Computed values

Mg₂HgSeTe₂ [P3m1], +1.2% biaxial strain in the (0001) plane; PBEsol (remark: without LO-TO splitting); highest-frequency Γ mode without LO–TO splitting 283 1/cm
SrO (strontia) [P4/nmm]; r2SCAN+rVV10 (remark: without LO-TO splitting); highest-frequency Γ mode without LO–TO splitting 385 1/cm; vs lab value: SrO (Fm-3m): highest zone-centre phonon = 227 cm⁻¹ (infrared dielectric response)